Crystal, Space group, System, Method, Remark, Result, experiment
"layered hexagonal phase of AlN containing zinc at 12.5% and zirconium at 12.5% of the cation sites, constrained to stay flat", -, "zero external stress, random alloy modelled by one Al₃₆Zn₆Zr₆N₄₈ SQS", DFT-r2SCAN, the same calculation in HSE06 missed its lab check, calculated band gap (counting any defect levels) 1.32 eV, -
antiparallel bilayer of WSe2 in AbA BaB stacking, -, "stacking listed bottom to top, anions in uppercase", HSE06 on r2SCAN+rVV10 geometries, not checked against measurements, calculated band gap 1.93 eV, -
"tetragonal (P42/nmc) phase of ZrO₂ doped with Er on 18.8% of cation sites, with 4.69% of the O sites vacant for charge compensation", -, "zero external stress, random alloy modelled by one Zr₂₆Er₆O₆₁ SQS", DFT (LDA), "not checked against measurements; the tetragonal cell is distorted, and is tetragonal only on average; nearer to cubic than to tetragonal; 4f levels left out", calculated band gap (counting any defect levels) 3.73 eV, -
rock-salt BeO, -, -, HSE06 on r2SCAN+rVV10 geometries, "the rock-salt cell is probably only metastable; the structure is a saddle, not a minimum", calculated band gap 10.31 eV, "BeO (wurtzite, P63mc): band gap = 10.6 eV"
the 180° domain wall on (110) in tetragonal PbTiO3, -, at -2% biaxial strain across the polar axis, r2SCAN+rVV10, not checked against measurements, "calculated band gap (of a single domain, on the supercell's k-mesh) 2.08 eV; calculated band gap (with the walls, on the supercell's k-mesh) 2.10 eV; valence band edge relative to a single domain's -0.04 eV; conduction band edge relative to a single domain's -0.02 eV", -
BaSnO₃ crystallized in a perovskite lattice, -, "(110)-oriented film under -2% biaxial strain, space group Imma", DFT-PBEsol, not checked against measurements; functionals give different space groups, calculated band gap 1.33 eV, -
monoclinic P21/c HfO₂, -, "on a (011) polar-phase template at +1% epitaxial strain, each phase in its own minimum-energy orientation", HSE06 on r2SCAN+rVV10 geometries, not checked against measurements, calculated band gap 5.79 eV, -
polar orthorhombic (Pca21) Hf0.5Zr0.5O2 with Y on 6.25% of the cation sites and compensating vacancies on 1.56% of the O sites, -, "(001) film at +2% biaxial strain, one quasi-random Hf15Zr15Y2O63 cell", DFT-r2SCAN, not checked against measurements, calculated band gap (counting any defect levels) 3.86 eV, -
"h-BN-like Al₀.₆₇Sc₀.₃₃N with 8.33% Y substitution on the cation sublattice, layers constrained to be planar", -, "in-plane lattice fixed to that of wurtzite (0001) at +1% biaxial strain, one Al₂₈Sc₁₆Y₄N₄₈ special quasirandom structure", DFT-PBEsol, the same calculation in HSE06 missed its lab check, calculated band gap (counting any defect levels) 1.04 eV, -
polar orthorhombic Hf₀.₇₅Zr₀.₂₅O₂ (space group Pca2₁), -, "zero pressure, single Hf₂₄Zr₈O₆₄ SQS realization, lowest switching path found with all atoms free to move independently, 32 f.u.", HSE06 on r2SCAN+rVV10 geometries, -, calculated band gap (at the transition state) 5.88 eV, -
Nb₂F₅, "Im3̄m, no. 229", -, optB88-vdW//rev-vdW-DF2, has imaginary modes; open d shells are described poorly without a U; on a k-mesh that can miss the band edges, calculated band gap 0.13 eV, -
polar orthorhombic ZrO₂ (space group Pca2₁), -, "(111) film at -2% in-plane biaxial strain, single-domain switching, polar and nonpolar (spacer) layers trading places", HSE06 on r2SCAN+rVV10 geometries, -, calculated band gap (at the transition state) 5.77 eV, -
wurtzite Al₀.₈₃Sc₀.₁₇N doped with 12.5% In on the cation sites, -, "zero stress, single Al₃₄Sc₈In₆N₄₈ SQS, homogeneous polarization switching via the nonpolar h-BN-like phase", HSE06 on r2SCAN+rVV10 geometries, -, calculated band gap (at the transition state) 3.38 eV, -
"Zn,O-codoped wurtzite GaN with 2.08% of the cation sites occupied by Zn and 2.08% of the anion sites by O", -, "zero external stress, random alloy modelled by one Ga₄₇ZnN₄₇O SQS", DFT (LDA), the same calculation in HSE06 missed its lab check, calculated band gap (counting any defect levels) 2.03 eV, -
"(Mg, O)-codoped zb-Al₀.₆₇Sc₀.₃₃N (Mg on 4.17% of cation sites, O on 4.17% of anion sites)", -, "zero external stress, random alloy modelled by one Al₃₀Sc₁₆Mg₂N₄₆O₂ SQS", HSE06 on r2SCAN+rVV10 geometries, this method missed its lab check, calculated band gap (counting any defect levels) 3.91 eV, -
CaTiO₃-based perovskite alloy with 2 Y on the Ca sublattice and 2 Al on the Ti sublattice per 8 formula units, -, "one quasirandom arrangement, vanishing stress tensor, sp. gr. P1", HSE06 on r2SCAN+rVV10 geometries, not checked against measurements, calculated band gap 4.00 eV, -
"antipolar orthorhombic (Pbca) HfO2 with Al on 12.5% of the cation sites and compensating vacancies on 3.12% of the O sites, with the dopants filling adjacent cation planes in turn, normal to the polar phase's b axis", -, "supercell of Hf₂₈Al₄O₆₂, σij = 0 for all components", DFT-r2SCAN, not checked against measurements, calculated band gap (counting any defect levels) 4.51 eV, -
"h-BN-like GaN with 25% Dy substitution on the cation sublattice, layers constrained to be planar", -, "zero external stress, random alloy modelled by one Ga₃₆Dy₁₂N₄₈ SQS", HSE06 on r2SCAN+rVV10 geometries, this method missed its lab check; 4f levels left out, calculated band gap (counting any defect levels) 2.17 eV, -
"tetragonal (P42/nmc) HfO2 with Ce on 12.5% of the cation sites, with the dopants filling adjacent cation planes in turn, normal to the polar phase's b axis", -, "stress-free, Hf28Ce4O64 cell", DFT-PBEsol, not checked against measurements, calculated band gap (counting any defect levels) 2.31 eV, -
anatase TiO₂/SiO₂ (100) superlattice, -, "alternating 1 and 1 cation layers, stress-free, space group P21/m", HSE06 on r2SCAN+rVV10 geometries, not checked against measurements, calculated band gap 3.84 eV, -
anatase-type TiO₂ containing 2 interstitial H and 2 Ti-site Y for every 8 formula units, -, "relaxed to zero stress, lowest-energy configuration sampled, SG P1", DD-PBE0 on r2SCAN+rVV10 geometries, not checked against measurements; the anatase cell is partly reconstructed, calculated band gap 4.27 eV, -
CaTiO₃-based perovskite alloy with 1 La on the Ca sublattice and 1 Al on the Ti sublattice per 8 formula units, -, "one quasirandom arrangement, vanishing stress tensor, sp. gr. P1", HSE06 on r2SCAN+rVV10 geometries, not checked against measurements, calculated band gap 3.83 eV, -
P42/nmc tetragonal HfO₂ containing 12.5% lanthanum and 6.25% tungsten on the metal sites, -, "zero external stress, random alloy modelled by one Hf₂₆La₄W₂O₆₄ SQS", r2SCAN+rVV10, "not checked against measurements; the tetragonal cell is distorted, and is tetragonal only on average", calculated band gap (counting any defect levels) 3.36 eV, -
polar Pca2₁ phase of HfO₂ with 6.25 cat.% Er and compensating vacancies on 1.56% of O sites, -, "(111) film, 0% biaxial strain, one Hf₃₀Er₂O₆₃ SQS", DFT-r2SCAN, not checked against measurements; 4f levels left out, calculated band gap (counting any defect levels) 3.90 eV, -